At the PET-OMat-S (machine-learned potential) level, SnMg2S3 (P-3m1, trigonal) shows an elastic constant C44 of 43.88 GPa, a Poisson's ratio (Hill average) of 0.245, a longitudinal speed of sound in a polycrystal of 5.703 km/s, a transverse speed of sound in a polycrystal of 3.316 km/s and an elastic Debye temperature of 401.5 K.

According to DFT (PBEsol), SnPbC2 (P3m1, trigonal) (remark: doubtful) has an elastic constant C44 of 61.82 GPa, a Poisson's ratio (Hill average) of 0.243, a longitudinal speed of sound in a polycrystal of 4.963 km/s, a transverse speed of sound in a polycrystal of 2.891 km/s and an elastic Debye temperature of 370.9 K.

According to SevenNet-0 (machine-learned potential), Al2GaScO6 (R3, rhombohedral) has an elastic constant C44 of 82.63 GPa, a Poisson's ratio (Hill average) of 0.299, a longitudinal speed of sound in a polycrystal of 8.461 km/s, a transverse speed of sound in a polycrystal of 4.528 km/s and an elastic Debye temperature of 702.6 K.

According to DFT (PBEsol), ThOTe (P4/nmm) has an elastic constant C44 of 77.27 GPa, a Poisson's ratio (Hill average) of 0.244, a longitudinal speed of sound in a polycrystal of 4.317 km/s, a transverse speed of sound in a polycrystal of 2.511 km/s and an elastic Debye temperature of 300.6 K.

In the lab, InSb (F-43m) shows a Poisson's ratio of 0.298 (isotropic average of measured elastic constants), a longitudinal speed of sound of 3.59 km/s (293 K) and a transverse speed of sound of 1.91 km/s (293 K). In the lab, InSb (sphalerite, F-43m) shows a Knoop hardness of 2.2 GPa (25 g load). In the lab, InSb (zinc blende, F-43m) shows a Debye temperature of 206 K (average value). At the WC level, wurtzite InSb (P63mc) (remark: doubtful) shows an elastic constant C44 of 15.60 GPa, a Poisson's ratio (Hill average) of 0.316, a Vickers hardness (empirical estimate) of 2.728 GPa, a longitudinal speed of sound in a polycrystal of 3.471 km/s, a transverse speed of sound in a polycrystal of 1.799 km/s and an elastic Debye temperature of 182.9 K.

According to MACE-MPA-0 (machine-learned potential), MoNbN2 (P-6m2, hexagonal) has an elastic constant C44 of 154.9 GPa, a Poisson's ratio (Hill average) of 0.320, a longitudinal speed of sound in a polycrystal of 7.846 km/s, a transverse speed of sound in a polycrystal of 4.039 km/s and an elastic Debye temperature of 613.7 K.

According to DFT (PBEsol), Sn3Si (P-4m2, tetragonal) has an elastic constant C44 of 33.36 GPa, a Poisson's ratio (Hill average) of 0.271, a Vickers hardness (empirical estimate) of 4.048 GPa, a longitudinal speed of sound in a polycrystal of 4.056 km/s, a transverse speed of sound in a polycrystal of 2.272 km/s and an elastic Debye temperature of 240.4 K.

At the EAM (force field) level, Pd2Ni2Co (R3m, rhombohedral) shows an elastic constant C44 of 46.81 GPa, a Poisson's ratio (Hill average) of 0.348, a longitudinal speed of sound in a polycrystal of 4.751 km/s, a transverse speed of sound in a polycrystal of 2.293 km/s and an elastic Debye temperature of 327.9 K.

According to SCAN, Ti (Fm-3m) has an elastic constant C44 of 77.03 GPa.

According to MACE-MPA-0 (machine-learned potential), AgCu6In5 (P3m1) has an elastic constant C44 of 3.23 GPa, a Poisson's ratio (Hill average) of 0.460, a longitudinal speed of sound in a polycrystal of 2.932 km/s, a transverse speed of sound in a polycrystal of 0.798 km/s and an elastic Debye temperature of 102.5 K.

At the GFN1-xTB (tight binding) level, Sn3Ge6Si (R3m) shows an elastic constant C44 of 23.78 GPa.

At the EAM (force field) level, NiPtCo2Fe2 (P4mm, tetragonal) shows an elastic constant C44 of 123.1 GPa.